Computed values

Task: estimate the MACE-MPA-0+D3(BJ) (machine-learned potential) result for orthorhombic Ca2 O3 Zn1 in Pnma.
Answer: mean atomic volume 12.7 Å3/atom

Q: What does HISS give for rhombohedral As1 Bi3 Ga1 In3 in R3m?
A: The mean atomic volume is 33.4 Å3/atom.

Q: What does DFT-PBEsol give for rhombohedral C1 Hf2 N1 Ti1 in R3m?
A: The mean atomic volume is 13.2 Å3/atom.

Task: estimate the DFT-PBEsol result for orthorhombic La1 Mo2 N6 Y1 in Amm2.
Answer: mean atomic volume 14.0 Å3/atom

Q: What does DFT (r2SCAN) give for KRb3Sr4Bi4 in I4mm?
A: The mean atomic volume is 47.6 Å3/atom.

Q: What does HSE12s give for tetragonal Ru1 S2 in P42/mnm?
A: The mean atomic volume is 16.8 Å3/atom.
Measurements on Ru1 S2 (Pa-3) find a volume of 14.72 Å³/atom (diffraction).

Task: estimate the BEEF-vdW result for orthorhombic Mo4 Nb1 Si1 in Amm2.
Answer: mean atomic volume 15.6 Å3/atom

Q: What does MS0 give for monoclinic Cd2 Pb2 Se1 Te3 in Pm?
A: The mean atomic volume is 34.5 Å3/atom.

Task: estimate the DFT (r2SCAN) result for La3Y3Bi3Te2Se in Cm.
Answer: mean atomic volume 32.0 Å3/atom

Q: What does hybrid DFT (HSE06) give for orthorhombic Al1 Ti2 in Cmcm?
A: The mean atomic volume is 16.4 Å3/atom.

Task: estimate the DFT-PBEsol result for Pb3SnO6 in R-3 (at 3 GPa).
Answer: mean atomic volume 14.0 Å3/atom

Q: What does MS-PBEl give for RhAg in Pm-3m?
A: The mean atomic volume is 15.5 Å3/atom.

Q: What does r2SCAN+SOC give for trigonal C2 In2 Ti1 Zr3 in P3m1?
A: The mean atomic volume is 17.6 Å3/atom.

Task: estimate the DFT (r2SCAN) result for L10 MnAl.
Answer: mean atomic volume 13.5 Å3/atom

Task: estimate the DFT-PBEsol result for CaSnSeO6 in P312.
Answer: mean atomic volume 12.6 Å3/atom

Task: estimate the PET-OMAD-S (machine-learned potential) result for Ba4Sb2O in I4mm.
Answer: mean atomic volume 35.5 Å3/atom
As measured, Ba4Sb2O (I4/mmm) has a volume of 33.55 Å³/atom (diffraction).